Computed values

* Co3Ni5 (P2/m): HISS (remark: doubtful: the cell isn't fully relaxed) volume per atom 12.3 Å3/atom
* B2 PdAl (Pm-3m): r²SCAN volume per atom 14.2 Å3/atom
* InAlS3 (R3m), +2.25% biaxial strain in the (0001) plane: LDA volume per atom 21.4 Å3/atom
* rhombohedral Ba3Cd3SbAs2H3 (R3): PET-OMAD-S (machine-learned potential) volume per atom 23.3 Å3/atom
* W2Mo2Si7Ge (I4mm): r²SCAN volume per atom 13.6 Å3/atom
* zinc-blende BeS (F-43m), -1% biaxial strain in the (110) plane: PET-MAD-S 1.6 (machine-learned potential) volume per atom 14.2 Å3/atom
* rhombohedral Rb2InBiI6 (R3), under an applied pressure of 4 GPa: r²SCAN volume per atom 38.6 Å3/atom
* Hf2SSe2Te (P3m1): LDA volume per atom 23.7 Å3/atom
* tetragonal Sc3O4Br (P4/mmm): r²SCAN volume per atom 14.4 Å3/atom
* LiNbO3-type magnesium titanium trioxide (R3c), (10-10) biaxial strain, ε = -1%: optPBE-vdW volume per atom 10.4 Å3/atom; vs measured: unstrained MgTiO3 (R-3): volume = 10.25 Å³/atom (diffraction)
* hexagonal Ta2W3N5 (P-6m2): optPBE-vdW volume per atom 10.7 Å3/atom
* monoclinic Ag3PdNi (P2/m), under an applied pressure of 4 GPa: GGA-PBEsol volume per atom 14.6 Å3/atom
* cubic Ba2HoSbO6 (Fm-3m), (001) biaxial strain, ε = -3%: r²SCAN (remark: not the ground state) volume per atom 14.4 Å3/atom
* NaLi2AgI4 (I-42m): LDA volume per atom 33.2 Å3/atom
* orthorhombic copper(I) chromite (CuCrO2) (Cmcm), under an applied pressure of 1.5 GPa: MACE-MPA-0+D3(BJ) (machine-learned potential) (remark: doubtful) volume per atom 11.1 Å3/atom; vs measured: CuCrO2 (R-3m) at ambient pressure: volume = 10.91 Å³/atom (diffraction)
* tetragonal tungsten monosulfide (WS) (I4_1md): PET-MAD-S 1.6 (machine-learned potential) volume per atom 14.2 Å3/atom